DFT results

Crystal	Symmetry	Method	Remark	Result	experimental value
SrAu<sub>2</sub>O<sub>4</sub>	I4<sub>1</sub>/a, No. 88	r2SCAN meta-GGA	without LO-TO splitting	highest zone-center phonon 624 cm-1	-
stannous fluoride (SnF<sub>2</sub>)	Pmn2<sub>1</sub>, No. 31	a learned potential, on a structure that the potential relaxed and DFT didn't	-	volume by a learned potential, on a structure that it relaxed and DFT didn't 16.84 Å³ per atom; formation energy by a learned potential, on a structure that it relaxed and DFT didn't -2.300 eV per atom; energy above rivals by a learned potential, on a structure that it relaxed and DFT didn't 67 meV per atom	SnF2 (C2/c): formation enthalpy = -648.5 kJ/mol (298.15 K); SnF2 (P212121): volume = 18.11 Å³/atom (diffraction)
cobalt phosphosulfide (CoPS)	Pmn2<sub>1</sub>, No. 31	HSE06 hybrid DFT	-	calculated band gap 1.2 eV	CoPS (pyrite-type derivative, tetragonal): band gap = 0.4 eV (298 K)
Zr<sub>3</sub>Nb<sub>2</sub>NiBi<sub>3</sub>	P6<sub>3</sub>/mcm, No. 193	a learned potential, quasi-harmonic to first order, on a structure that the potential relaxed and DFT didn't	-	thermal expansion along c at 300 K by a learned potential 11.3 10⁻⁶/K	-
YbSiF<sub>6</sub>	R-3m, No. 166	r2SCAN meta-GGA	-	formation energy -3.7 eV/atom	-
ZnAu<sub>2</sub>O<sub>4</sub>	P2<sub>1</sub>/c, No. 14	r2SCAN meta-GGA	-	volume 12 Å³/atom	-
YAlSn	Cmcm, No. 63	linear response in r²SCAN	-	electron-phonon coupling λ 0.35	-
Ra<sub>2</sub>TiO<sub>4</sub>	I4/mmm, No. 139	r2SCAN meta-GGA	-	electron effective mass 0.77 m_e	-
Pr<sub>4</sub>Sc<sub>3</sub>Rh<sub>5</sub>O<sub>18</sub>	P2<sub>1</sub>/c, No. 14	r2SCAN meta-GGA	-	electronic permittivity 7.76; lowest optical vibration 36 cm⁻¹; highest vibration at Γ, with the longitudinal shift 728 cm⁻¹; largest principal Born charge of Sc 5.85 e; largest principal refractive index 2.91	-
MgPd2Sn	P4/mmm	r2SCAN meta-GGA	-	calculated band gap 0.0 eV	-
AgO	C2/m	r2SCAN meta-GGA	-	formation energy -0.1 eV/atom	Ag2O2 (P21/c): formation enthalpy = -24.7 kJ/mol (298 K)
Th<sub>2</sub>SiN<sub>2</sub>	I4/mmm, No. 139	r2SCAN meta-GGA	the magnetic order is undecided	largest atomic moment 0.54 μB; magnetisation 0.00 T; size of the spin polarisation at Fermi level 0.0 %; lead of parallel spins over the best other order -2 meV per magnetic atom	-
Th<sub>3</sub>Be<sub>2</sub>Ge<sub>3</sub>H	P-62m, No. 189	r2SCAN meta-GGA	-	magnetic moment 0.0 μB/atom	-
NiAs-type RhBi	-	r2SCAN meta-GGA	-	calculated band gap 0.0 eV	band gap = 0 eV (B8_1, a metal, no gap)
ordered Cs<sub>0.5</sub>Li<sub>0.5</sub>Bi	R-3m, No. 166	r2SCAN meta-GGA	-	volume 42 Å³/atom	-
CaBi	P6<sub>3</sub>/mmc, No. 194	DFT (PBEsol)	-	formation energy -0.8 eV/atom	-
Cs4ZrTe3Se	R3c	HSE06 hybrid DFT	-	calculated least direct gap 3.20 eV	-
Li3Al2	R-3m	r2SCAN meta-GGA	-	resistivity at 300 K 11 μΩ cm	-
Sr2CdZn3	P-6m2	DFT (PBEsol)	-	formation energy -0.2 eV/atom	-
WO	Pm-3m	r2SCAN meta-GGA	-	formation energy -1.1 eV/atom	-
KNb<sub>3</sub>Sn<sub>2</sub>Bi<sub>2</sub>	Fmmm, No. 69	r2SCAN meta-GGA	-	volume 27 Å³/atom	-
TiRh3H	Pm-3m	anisotropic Eliashberg theory in PBEsol	-	superconducting temperature by anisotropic Eliashberg theory 0.0 K	-
Tl<sub>2</sub>Hg<sub>3</sub>S<sub>4</sub>	C2/c, No. 15	r²SCAN+rVV10	-	lowest optical vibration at Γ 20 cm⁻¹; highest vibration at Γ, with the longitudinal shift 352 cm⁻¹	-
MgNi<sub>3</sub>Si<sub>7</sub>	R-3c, No. 167	DFT (PBEsol)	-	volume 13 Å³/atom	-
CuZn<sub>3</sub>GaS<sub>5</sub>	C222<sub>1</sub>, No. 20	r2SCAN meta-GGA	-	volume 19 Å³/atom	-
Th<sub>3</sub>RuAl<sub>3</sub>Si<sub>2</sub>	P-62m, No. 189	r2SCAN meta-GGA	-	resistivity at 300 K 63 μΩ cm	-
Nd<sub>3</sub>TiAs<sub>5</sub>	P6<sub>3</sub>/mcm, No. 193	r²SCAN+rVV10, from the Fermi surface	-	mean plasma frequency 3.32 eV	-
Tl<sub>4</sub>SnS<sub>3</sub>	P4/ncc, No. 130	r²SCAN+rVV10	-	density 7.89 g/cm³; energy above competing phases 28 meV/atom; cohesive energy 3.18 eV/atom	density = 7.85 g/cm³ (directly measured density)
NbSiS<sub>4</sub>	P-3m1, No. 164	r2SCAN meta-GGA	-	density 3.49 g/cm³; energy above competing phases 94 meV/atom; cohesive energy 4.71 eV/atom; states at Fermi level 0.28 per eV per atom	-
BaCuSeF	P4/nmm, No. 129	HSE06 hybrid DFT	-	calculated band gap 2.6 eV	band gap = 3.0 eV (optical measurement)
AgSiF5	I-4, no. 82	HSE06 hybrid DFT	-	calculated least direct gap 5.08 eV	-
LiMgGa	Pnma	DFT (PBEsol)	-	formation energy -0.2 eV/atom	-